1. chalcopyrite magnesium silicon phosphide, substitutional molybdenum on the magnesium site (MoMg), doped with 6.25% molybdenum: HISS theoretical gap between the highest occupied and lowest unoccupied levels 1.352 eV
2. LaCo2 in P6/mmm, (11-20) surface, 7.8 Å film: PBEsol theoretical bandgap energy 0.00 eV
3. potassium hexafluoroiridate(V) in R-3m, no. 166, (11-20) slab, 7.6-Å-thick slab: r2SCAN+rVV10 (remark: doubtful: it includes the strain energy of another functional's geometry) E_surf 0.18 J m-2
4. Sn3S2Se4 in P-3m1, no. 164, substitutional phosphorus on the sulfur site (PS), sublattice concentration 1/8: r2SCAN+D3(BJ) lattice parameter along the a axis 3.792 angstrom, c-axis lattice parameter 18.13 angstrom, average nearest-neighbor distance at the 3-coordinate dopant site 2.590 angstrom, change in average atomic volume -0.780 %
5. GdBiO4 in P21/c, no. 14, (001) slab, 3.9-Å-thick slab: r2SCAN VBM depth below vacuum 6.55 eV
6. ferroelectric LiNbO3 in R3c, Pd substituting for Nb, 1 in 8: r2SCAN-L total magnetic moment per cell 1 μB, maximum spin magnetic moment on a single atom 0.220 μB
7. MgGeSb2 in P3m1, no. 156, (11-20) slab, 6.6-Å-thick slab: WC vacuum work function 4.87 eV
8. Mg3ZnW4N8 in C2/m, no. 12: PBEsol average electron effective mass 0.70 m_e
9. Ca3Ni4Si4 in I-43m, neutral Ca vacancy, 33-atom cell, from the pure elements: PBEsol formation energy 2.36 eV
10. Fe4Co4PtNi in Amm2, no. 38: HSE06 magnetization M 2.09 μB/atom
11. InGaS3 in Cmc21, no. 36: PBEsol+D3(BJ) theoretical bandgap energy 1.74 eV [experimental value: InGaS3 (P61): band gap = 2.73 eV (imaging spectroscopic ellipsometry)]
12. TiCoPtAl in R3m, no. 160, substitutional gold on the platinum site (AuPt), sublattice concentration 1/8: HSE06 theoretical max. energy gap near E_F 0.400 eV, theoretical gap between the highest occupied and lowest unoccupied levels 0.000 eV
13. Zr2MoCu in P4/mmm: MACE-MPA-0 (machine-learned potential) V/N 18.2 Å3/atom
14. La3Cu4P4 in Immm, no. 71, neutral oxygen interstitial defect (O_i), simulation box of 33 atoms: r2SCAN maximum host-atom displacement Δr_max 0.114 angstrom
15. Fe5WSi4, (110)-cut slab, ~8 Å thick, indexed on the ordered crystal's axes, outermost Fe replaced by Os: r2SCAN vacuum work function 4.91 eV
16. In4Al5GaAs8Bi2 in C2, no. 5: PET-OMat-S (machine-learned potential) G_H 29.35 GPa, Hill-averaged Young's modulus 73.97 GPa, highest phonon frequency at q = 0 for the cell used in the calculation 337.1 cm^-1, enthalpy of mixing ΔH_mix from the I-4m2 end members In2Al3As4Bi and In2Ga3As4Bi -2.947 meV atom⁻¹, Poisson's ratio from the Hill-averaged bulk and shear moduli 0.260, polycrystalline longitudinal sound velocity 4.240 km/s